Computed values

In3Se3S (space group #166)
functional: PBEsol+SOC
near-Fermi-level density of states (DOS, window half-width ≈ 0.4 eV): 0.326 states/eV per atom

Cu4Co8Nb3Hf (space group #221)
functional: DFT (r2SCAN)
near-Fermi-level density of states (DOS, window half-width ≈ 0.4 eV): 0.625 states/eV per atom

SrAuIn (space group Pnma), +1.5% biaxial strain in the (001) plane
functional: MS-PBEl
near-Fermi-level density of states (DOS, window half-width ≈ 0.4 eV): 0.492 states/eV per atom

AlGa4Ir (space group #140), -3.6% biaxial strain in the (001) plane, other dimensions held
functional: N12
near-Fermi-level density of states (DOS, window half-width ≈ 0.4 eV): 0.344 states/eV per atom
strain energy: 39.12 meV atom⁻¹
direction-averaged in-plane stress σ_ip (positive for tension): -11.44 GPa

NiSb4Te7 (space group P-3m1)
functional: rev-vdW-DF2
near-Fermi-level density of states (DOS, window half-width ≈ 0.4 eV): 0.468 states/eV per atom

orthorhombic MnCoSi (space group Pnma), +2% biaxial strain in the (001) plane
functional: MS1
near-Fermi-level density of states (DOS, window half-width ≈ 0.4 eV): 0.376 states/eV per atom
spin polarization around the Fermi energy: -30.03 %
largest on-site spin moment: 3.255 μB
measured: unstrained MnCoSi (Pnma): ordered moment 2.6 μB (for Mn, 4.2 K, neutron diffraction)

BiLa6Se8 (space group #225)
functional: DFT (r2SCAN)
near-Fermi-level density of states (DOS, window half-width ≈ 0.4 eV): 0.547 states/eV per atom

Ga2Cu2ZrHf (space group #187), P-6m2 order with 50% unlike pairs
functional: r²SCAN+rVV10
near-Fermi-level density of states (DOS, window half-width ≈ 0.4 eV): 0.600 states/eV per atom